DFT results

Task: estimate the DFT-LDA result for 3R-MoS₂.
Answer: hole mass (harmonic mean over directions) 0.663 m_e
Experiment gives MoS2 (2H, P63/mmc) a hole mass of 0.8 m_e (in the basal plane, 20 K, ARPES).

Task: estimate the DFT-LDA result for a sheet of 1T-SnS₂ (4 layers thick).
Answer: hole mass (harmonic mean over directions) 1.839 m_e

Q: What does DFT (PBE) give for Sc₄InAl₂N₇ (Cm, monoclinic)?
A: The hole mass (harmonic mean over directions) is 0.517 m_e.

Task: estimate the r2SCAN+D4 result for a sheet of In₄TeSeS₂ (Pm, monoclinic) (2 layers thick) (remark: doubtful).
Answer: hole mass (harmonic mean over directions) 3.502 m_e

Q: What does r2SCAN+D3(BJ) give for a sheet of In2TeSe (R3m) (1 layer)?
A: The hole mass (harmonic mean over directions) is 0.239 m_e.

Task: estimate the r2SCAN+D3(BJ) result for Al₃Ga₃As₄P₂ (Cm, monoclinic).
Answer: hole mass (harmonic mean over directions) 0.233 m_e

Q: What does GLLB-SC give for a sheet of TiPt₂S₂Se₄ (Cm, monoclinic) (2 layers thick)?
A: The hole mass (harmonic mean over directions) is 0.460 m_e.

Q: What does DFT (PBE) give for Cd₂MgZnS₃Te (Pm, monoclinic)?
A: The hole mass (harmonic mean over directions) is 0.322 m_e.

Task: estimate the DFT (PBE) result for ZrGeSi₄N₈ (Pm, monoclinic) (remark: doubtful).
Answer: hole mass (harmonic mean over directions) 1.498 m_e

Task: estimate the PBE+D3 result for Janus SnSSe (P3m1, trigonal).
Answer: hole mass (harmonic mean over directions) 0.659 m_e

Q: What does revPBE give for NaLiSe2 (P3m1) (remark: doubtful)?
A: The hole mass (harmonic mean over directions) is 1.127 m_e.

Q: What does optB88-vdW+U give for BaSrZrTiO₆ (Pmmm, orthorhombic)?
A: The hole mass (harmonic mean over directions) is 1.299 m_e.

Q: What does DFT (PBEsol) give for Sn₂GeSeTe₂ (P3m1, trigonal) (remark: doubtful)?
A: The hole mass (harmonic mean over directions) is 0.177 m_e.

Task: estimate the DFT (PBE) result for MgGe2O5 (Cmcm) (remark: doubtful).
Answer: hole mass (harmonic mean over directions) 2.266 m_e

Task: estimate the rSCAN result for InGaSe₂ (P6₃mc, hexagonal).
Answer: hole mass (harmonic mean over directions) 0.216 m_e

Q: What does DFT (PBEsol) give for YSc₄Al₂InN₈ (Pm, monoclinic)?
A: The hole mass (harmonic mean over directions) is 0.506 m_e and the energy of mixing from YSc4In3N8 and YSc4Al3N8 in the Pm structure is 8.740 meV/atom.